Computed values

Calculations on ZnCrF6 (R-3) (-2.4% uniaxial strain along [0001]) with HSE06 yield a lattice constant a of 5.235 Å, a lattice constant c of 13.00 Å, a density of 3.735 g/cm³, a mean distance to the nearest neighbour of 1.842 Å, a shortest distance from F to its first shell of neighbours of 1.815 Å and a longest distance from F to its first shell of neighbours of 2.028 Å. With r2SCAN+D3(BJ), we obtain for orthorhombic Au3SF2 (Immm) (under uniaxial strain of +2.4% in the [100] direction) a lattice constant a of 3.620 Å, a lattice constant b of 4.674 Å, a lattice constant c of 11.85 Å, a density of 10.95 g/cm³, a mean distance to the nearest neighbour of 2.272 Å and a shortest distance from S to its first shell of neighbours of 2.337 Å. With HSE06, we obtain for triclinic Zn3CdIn2P2N8 (P1) a lattice constant a of 5.290 Å, a lattice constant b of 5.638 Å, a lattice constant c of 6.413 Å, a density of 6.182 g/cm³ and a mean distance to the nearest neighbour of 1.818 Å. With r2SCAN, we obtain for tetragonal Hf2RhAu3 (P4mm) (under uniaxial strain of -0.5% in the [110] direction) a lattice constant a of 3.495 Å, a lattice constant c of 8.707 Å, a density of 16.41 g/cm³, a mean distance to the nearest neighbour of 2.818 Å, a shortest distance from Au to its first shell of neighbours of 2.802 Å and a longest distance from Au to its first shell of neighbours of 3.036 Å. With r2SCAN, we obtain for GeSi3 (P2/m) a lattice constant a of 6.723 Å, a lattice constant b of 3.884 Å, a lattice constant c of 6.726 Å, a density of 3.146 g/cm³, a mean distance to the nearest neighbour of 2.363 Å and a β of the conventional cell of 109.5 °. With r2SCAN+D3(BJ), we obtain for monoclinic HfVI6 (C2/m) a lattice constant a of 7.214 Å, a lattice constant b of 12.50 Å, a lattice constant c of 6.706 Å, a density of 5.443 g/cm³, a mean distance to the nearest neighbour of 2.829 Å and a β of the conventional cell of 90.00 °. With PBEsol, we obtain for monoclinic Sc2ZnSnN4 (Pm) a lattice constant a of 5.294 Å, a lattice constant b of 3.461 Å, a lattice constant c of 6.005 Å, a density of 4.982 g/cm³, a mean distance to the nearest neighbour of 2.049 Å and a β of the conventional cell of 90.06 °. Calculations on orthorhombic Ni5Al3 (Cmmm) (+3% (010) biaxial strain) with r2SCAN yield a lattice constant a of 6.787 Å, a lattice constant b of 7.139 Å, a lattice constant c of 3.837 Å, a density of 6.689 g/cm³, a mean distance to the nearest neighbour of 2.447 Å and a shortest distance from Ni to its first shell of neighbours of 2.429 Å. Measurements on unstrained Ni5Al3 (Cmmm) find a density of 6.7 g/cm³. Calculations on tetragonal MgCu2HfTe4 (I-42m) (-2% (001) biaxial strain) with r2SCAN yield a lattice constant a of 6.107 Å, a lattice constant c of 12.63 Å, a density of 5.927 g/cm³, a mean distance to the nearest neighbour of 2.635 Å, a shortest distance from Hf to its first shell of neighbours of 2.738 Å and a longest distance from Hf to its first shell of neighbours of 2.738 Å. With r2SCAN, we obtain for hexagonal BaMgPH (P63mc) (-3% (0001) biaxial strain) a lattice constant a of 4.276 Å, a lattice constant c of 11.23 Å, a density of 3.614 g/cm³, a mean distance to the nearest neighbour of 2.246 Å, a shortest distance from H to its first shell of neighbours of 1.894 Å and a longest distance from H to its first shell of neighbours of 1.894 Å. With r2SCAN, we obtain for hexagonal NaICl2 (P63/mmc) a lattice constant a of 4.361 Å, a lattice constant c of 15.59 Å, a density of 2.856 g/cm³ and a mean distance to the nearest neighbour of 2.643 Å. Calculations on Al4CO4 (Cmc21) (-1% uniaxial strain along [010]) with r2SCAN yield a lattice constant a of 5.751 Å, a lattice constant b of 8.453 Å, a lattice constant c of 9.122 Å, a density of 2.755 g/cm³, a mean distance to the nearest neighbour of 1.798 Å and a shortest distance from C to its first shell of neighbours of 1.897 Å. Experiment gives Al4CO4 (Cmc21) a = 5.76, b = 8.537, c = 9.121 Å (diffraction, on the paper's own axes).